First-principles data

When Ge4Si5C3 [P3m1] is calculated with r2SCAN, the lattice constant a is 3.534 angstrom, the cell length c is 17.64 angstrom, the D_calc is 4.066 g/cm3, the mean nearest-neighbour (NN) spacing is 2.072 angstrom, the shortest C–neighbor distance in the first coordination shell is 1.886 angstrom and the maximum distance from C to its first-shell neighbors is 2.137 angstrom. We ran optPBE-vdW on VNb₂Se₄Te₂ [P3m1, #156] (remark: doubtful: it includes the strain energy of another functional's geometry) and found that its enthalpy of formation is -0.65 eV atom⁻¹. When Al₄InP₂As₃ [Imm2, #44] is calculated with vdW-DF, the average electron effective mass is 0.11 m₀. We ran r2SCAN+SOC on ZnCuPtSc [F-43m, #216] and found that its DOS within ~0.2 eV of EF is 0.480 states/eV per atom and its average Fermi velocity is 6.260 10⁵ m/s. We ran PBEsol on Be₂Hg₃Se₄Te [R3m, #160] and found that its cell volume per atom is 24.9 Å^3/atom. We ran PET-OMat-S (machine-learned potential) on Mo₂Zr₄C₃ [P3m1, #156] (remark: without LO-TO splitting) and found that its ω_max(Γ) is 558 cm-1. We ran r2SCAN on Mg4SiGe3P2As6 [P1] (-0.75% uniaxial strain along [001]) and found that its lattice constant a is 6.851 angstrom, its unit-cell parameter b is 6.890 angstrom, its cell length c is 8.275 angstrom, its D_calc is 3.766 g/cm3, its mean nearest-neighbour (NN) spacing is 2.400 angstrom and its shortest As–neighbor distance in the first coordination shell is 2.359 angstrom. When RuCaO₄ [I4₁/amd, #141] is calculated with r2SCAN, the power reflection coefficient at 589 nm is 14.62 %, the n(589 nm) is 2.237, the extinction coefficient k at 589 nm is 0.035, the n(193 nm) is 1.787 and the extinction coefficient k at 193 nm is 1.118. We ran r2SCAN on TlLi₂AsS₄ [I-42m, #121] (ε_biax = +0.5% in the (100) plane) and found that its E_onset (α = 10 μm⁻¹) is 3.184 eV, its power reflection coefficient at 589 nm is 21.42 %, its n(589 nm) is 2.720, its extinction coefficient k at 589 nm is 0.086, its n(193 nm) is 2.272 and its extinction coefficient k at 193 nm is 1.929. We ran optB86b-vdW on MnCu₂GeS₄ [I-42m, #121] and found that its max. atomic spin moment ms is 4.167 μB. As measured, MnCu2GeS4 (Pmn21) has an ordered moment of 4.3 μB (for Mn, neutron diffraction). We ran r2SCAN+D3(BJ) on AlPS₂Se₂ [P1, #1] and found that its harmonic mean of the directional hole effective masses is 0.858 m₀. When Ga₃InS₄ [R3m, #160] (P = 2 GPa) is calculated with r2SCAN+D3(BJ), the average electron effective mass is 0.53 m₀.